Simulation summary

Formula & Space group & Case & Method & Remark & Result & experiment \\
\hline
AlBN$_2$ & P-4m2 & (100) slab, 7.0 Å thick film & DFT-LDA & - & VBM depth below vacuum 5.83 eV & - \\
ZrHfPb$_2$O$_6$ & R-3 & - & DFT-LDA & - & CBM effective mass 0.38 mₑ & - \\
Sn$_2$TiWS$_8$ & C2/m & point defect $\mathrm{S_{Sn}}^{0}$, pure-element reservoirs, 24-atom supercell & r2SCAN meta-GGA & doubtful: the cell's symmetry or starting geometry may have kept it from a lower structure & E$_f$ 2.65 eV & - \\
AlB2-type MgB2 & P6/mmm & Cu substituting for Mg, 4.17% Cu & r2SCAN meta-GGA & doubtful: the k-mesh, or the interpolation on it, may be too coarse & electronic density of states near the Fermi level (within about 0.4 eV) 0.207 states/eV per atom & - \\
In$_3$NiPt$_2$La$_3$ & P-62m & - & GGA-PBEsol & - & elastic tensor component C$_{33}$ 110.9 GPa; elastic tensor component C$_{44}$ 47.59 GPa; ν (Hill average) 0.366; aggregate compressional wave velocity V$_P$ 3.588 km s⁻¹; transverse elastic wave velocity in the polycrystal 1.648 km s⁻¹; elastic-constant Debye temperature T$_D$ 195.4 K & - \\
In$_2$TeSe & P-3m1 & two-dimensional structure, 1L & TASK & doubtful & VBM depth below vacuum 5.65 eV & - \\
PtIr & I4$_1$/amd & (001) slab, 15.5 Å thick film & PET-MAD-S 1.6 (machine-learned potential) & - & surface energy γ 2.47 J/m^2 & - \\
Ca3Y & P4/nmm & (101) surface, 11.1 Å film & WC & - & work function 1.61 eV & - \\
Ag$_4$Br$_3$I & I-42m & point defect $\mathrm{V_{Ag}}^{0}$, pure-element reservoirs, 32-atom supercell & PET-OMat-S (machine-learned potential) & - & E$_f$ 0.32 eV & - \\
SrTe2 & I4/mcm & (100) surface, 3.5 Å film & HSE06 hybrid DFT & - & VBM depth below vacuum 5.04 eV & - \\
YNi2Cu4 & I4/mmm & (101) surface, 3.8 Å film & r2SCAN meta-GGA & - & electronic density of states near the Fermi level (within about 0.2 eV) 0.499 states/eV per atom & - \\
CaTiF$_6$ (calcium fluorotitanate) & Fm-3m & (001) slab, 12.3 Å thick film & DFT-LDA & - & VBM depth below vacuum 9.20 eV & - \\
Ni$_5$Ir & P-62m & point defect $\mathrm{Ni_{Ir}}^{0}$, Ir-rich case, periodic cell with 36 atoms & PET-OMat-S (machine-learned potential) & - & E$_f$ 0.18 eV & - \\
Au$_4$HfSc & C2/m & (010) slab, 5.3 Å thick film & GGA-PBEsol & - & electronic density of states near the Fermi level (within about 0.2 eV) 0.759 states/eV per atom & - \\
Sn$_2$ZnLu & P4/nmm & - & SevenNet-0 (machine-learned potential) & - & formation enthalpy -0.40 eV/atom & - \\
Sr3CaRu2O9 & P21/c & - & r2SCAN meta-GGA & not the ground state & largest on-site spin moment 1.693 μ_B & ordered moment 1.77 μB (for Ru, 1.5 K, neutron powder diffraction) \\
Mg$_5$CaP$_4$ & P-3m1 & (11-20) slab, 8.4 Å thick film & HSE12s & - & electron affinity (EA) 2.84 eV & - \\
MgGaAlO4 & C2/m & Sn substituting for Ga, 1 in 6 & r2SCAN+D3(BJ)-ATM & doubtful: it includes the strain energy of another functional's geometry & substitution energy E$_{sub}$ 3.90 eV & - \\
InPt$_6$Ti & P4/mmm & point defect $\mathrm{V_{In}}^{0}$, 32-site supercell & GGA-PBEsol & - & electronic density of states near the Fermi level (within about 0.4 eV) 0.601 states/eV per atom & - \\
In$_3$PAs$_2$ & P3m1 & point defect $\mathrm{V_{As}}^{0}$ (site 1 of 4), 48-site supercell & r2SCAN meta-GGA & - & mean radial shift ⟨Δr⟩ of the defect's first neighbours (negative if inward) -0.239 Å; maximum displacement of a host atom from its unrelaxed position 0.552 Å & - \\
NiRhP & P31m & point defect $\mathrm{As_{P}}$ (3-fold site), 1 out of 9 & rVV10 & doubtful: it includes the strain energy of another functional's geometry & substitution energy E$_{sub}$ 0.70 eV & - \\
SnNbTa & I4mm & (100) slab, 3.5 Å thick film & SevenNet-l3i5 (machine-learned potential) & - & surface energy γ 1.55 J/m^2 & - \\
FeNaSe$_2$O$_8$ & C2/m & point defect $\mathrm{H_{O}}$ (site 3 of 3), 1 out of 24 & HSE06 hybrid DFT & - & computed largest gap near E$_F$ 1.917 eV; computed gap between the highest occupied and lowest unoccupied levels 0.360 eV; net magnetic moment of the simulation cell (spin only) 14 μ_B; largest on-site spin moment 4.185 μ_B & - \\
Pd$_4$RhFe$_4$ & I4/mmm & (100) slab, 7.9 Å thick film & BLYP & - & electronic density of states near the Fermi level (within about 0.2 eV) 1.114 states/eV per atom; spin polarization near the Fermi level -59.66 %; largest on-site spin moment 2.991 μ_B & - \\
Ga2BAs3 & I-4m2 & (100) surface, 7.5 Å film & HISS & - & computed electronic band gap 1.06 eV & - \\
ScAg3Zn2 & P63/mmc & (10-10) surface, 11.6 Å film & HSE06 hybrid DFT & - & electronic density of states near the Fermi level (within about 0.2 eV) 0.388 states/eV per atom & - \\
SnNiY & P31m & point defect $\mathrm{V_{Ni}}^{0}$ (next to 6 Sn and 3 Y), pure-element reservoirs, 27-atom supercell & MACE-MPA-0 (machine-learned potential) & - & E$_f$ 1.19 eV & - \\
In2Ga4As3Sb3 & P31m & Al substituting for In, 1 in 6 & r2SCAN+rVV10 & doubtful: it includes the strain energy of another functional's geometry & substitution energy E$_{sub}$ -0.22 eV & - \\
VHf2TaC4 & R-3m & (11-20) surface, 4.7 Å film & GGA-PBEsol & - & surface energy γ 3.72 J/m^2 & - \\
Mo$_4$VTa$_5$ & P4/mmm & - & MACE-MPA-0 (machine-learned potential) & - & atomic volume 16.7 Å³ per atom & - \\
Ti3Pd4 & R-3 & neutral Ti-on-Pd antisite (14-fold site), 28-atom cell, Pd-rich & DFT-LDA & doubtful: it includes the strain energy of another functional's geometry & E$_f$ 2.00 eV & - \\
SnAg$_3$ & Pm-3m & point defect $\mathrm{Li_{Ag}}$, 1 out of 24 & r2SCAN meta-GGA & - & substitution energy E$_{sub}$ -0.79 eV & - \\